formula & symmetry & lab value & theory & incompressibility [GPa] \\
\hline
Cu & - & bulk modulus 137 GPa & DFT (PBEsol) & 166 \\
rhombohedral ReSSe & R3m, no. 160 & - & optB88-vdW & 44 \\